Calculated properties

C20H8O2 (P21/c, No. 14) by r2SCAN+D3(BJ) (remark: doubtful) => electron effective mass m* 3.78 mₑ
AgLaO3 (Ama2, No. 40) by PBEsol => elastic-constant Debye temperature T_D 368.3 K
HgPb5SeTe5 (P3m1, No. 156) by GFN1-xTB (tight binding) => bulk modulus K 90 GPa
Mn3Ni4Pt4 (Immm, No. 71), -2.25% biaxial strain in the (001) plane, other dimensions held by SevenNet-l3i5 (machine-learned potential) (remark: not the ground state; doubtful: it relaxed to a cell whose proportions differ from the given one's by over 8%) => strain energy 16.68 meV atom⁻¹, average in-plane normal stress (+ tensile, − compressive) -9.092 GPa
HgPb3S5Sn (R3m, No. 160) by HSE06 => calculated band-gap energy 0.75 eV
CdSb2 (P-3m1) by PET-MAD-S 1.6 (machine-learned potential) => volume 28.0 Å³/atom
MnRhCoGe (F-43m) by LDA => net magnetization 1.24 μB per atom; vs expt.: saturation moment per atom 1.225 μB (LiMgPdSn-type (Y-type) cubic Heusler, 5 K, vibrating sample magnetometry up to 50 kOe)
Pb2LaBiO6 (C2/m) by SOGGA => harmonic mean of the directional hole effective masses 1.242 mₑ, G_H 38.07 GPa, VRH Young's modulus 99.43 GPa, polycrystalline Poisson's ratio ν (Hill average) 0.306, longitudinal acoustic velocity (polycrystalline average) 3.923 km s⁻¹
Tl2S5 (thallium pentasulfide) (C2/m, No. 12) by PET-MAD-S 1.6 (machine-learned potential) (remark: without LO-TO splitting) => ω_max(Γ) 496 1/cm
NbSSe (P-3m1, No. 164), P-3m1 order with 12% unlike pairs by r2SCAN+D3(BJ) => enthalpy of formation -1.09 eV per atom
Ge3O8Sn (C2/m, No. 12), +2% uniaxial strain along [100] by GW (G0W0@PBE) => calculated minimum direct energy gap 3.111 eV
Ga2SeSi (Cm, No. 8) by MACE-MPA-0 (machine-learned potential) => E − E(I-42d ordering) 18.35 meV atom⁻¹
Mn3Sn (P63/mmc, No. 194), at 4 GPa by HSE12s => net magnetization 2.84 μB per atom
YGaSnSi (P4/mmm), +3% biaxial strain in the (110) plane, other dimensions held by r2SCAN => mean NN distance 2.917 angstrom, shortest Sn–neighbor distance in the first coordination shell 3.049 angstrom, first-shell Sn bond distance (max.) 3.652 angstrom
Ag6AsAu2 (Immm, No. 71) by PBEsol => volume 16.9 Å³/atom
MgZnSSe (Pm), +0.8% biaxial strain in the (001) plane by PBEsol => volume 22.7 Å³/atom
Cr3Pd7 (C2/m, No. 12), spins ferromagnetic by OFR2 (remark: doubtful: it includes the strain energy of another functional's geometry) => enthalpy of formation -0.03 eV per atom
BiPS6Sn (R3, No. 146), +3% biaxial strain in the (0001) plane by rev-vdW-DF2 => calculated minimum direct energy gap 0.593 eV
Ge2MoZr2 (P4/mbm, No. 127), +1% biaxial strain in the (100) plane by r2SCAN => strain energy 2.139 meV atom⁻¹, average in-plane normal stress (+ tensile, − compressive) 2.033 GPa
Ge5SiC4 (Imm2), at 6 GPa by r2SCAN => calculated band-gap energy 0.00 eV
Ge2La2Te7 (C2/m, No. 12) by PET-OMat-S (machine-learned potential) => enthalpy of formation -0.58 eV per atom
HfInRuSc (P4mm, No. 99) by PET-MAD-S 1.6 (machine-learned potential) (remark: doubtful: it relaxed to a cell whose proportions differ from the given one's by over 8%) => enthalpy of formation -0.59 eV per atom
BaIrO6Rh (P312, No. 149), at 2 GPa by PBEsol => calculated band-gap energy 0.00 eV
NbNi3Si2 (C2/m, No. 12) by PET-OMat-S (machine-learned potential) => G_H 75.57 GPa, VRH Young's modulus 200.1 GPa, polycrystalline Poisson's ratio ν (Hill average) 0.324, longitudinal acoustic velocity (polycrystalline average) 6.399 km s⁻¹, speed of sound (shear waves, polycrystal) 3.263 km s⁻¹, elastic-constant Debye temperature T_D 466.8 K
Sc6In2N (Fm-3m), +3% biaxial strain in the (111) plane, other dimensions held by LDA => average DOS within approximately ±0.2 eV of the Fermi level 0.982 states/eV per atom
AlMoPt (Cmmm, No. 65) by r2SCAN => average DOS within approximately ±0.2 eV of the Fermi level 0.441 states/eV per atom
WGaBr6 (F-43m) by SOGGA => average DOS within approximately ±0.2 eV of the Fermi level 0.783 states/eV per atom
C11H20N2Se3 (P1) by optPBE-vdW (remark: doubtful) => electron effective mass m* 3.74 mₑ
Ge2Si4Ti2W (C2/m, No. 12) by PBEsol => volume 14.3 Å³/atom
C8H6Te2 (P21/c, No. 14) by SOGGA11 (remark: doubtful) => electron effective mass m* 2.87 mₑ
As2La2MnS2Zn (P-4m2, No. 115), +0.5% biaxial strain in the (100) plane by HSE06 => calculated band-gap energy 0.85 eV
AgSbS16F6 (C2/c) by HSE06+D3(BJ) => calculated band-gap energy 3.71 eV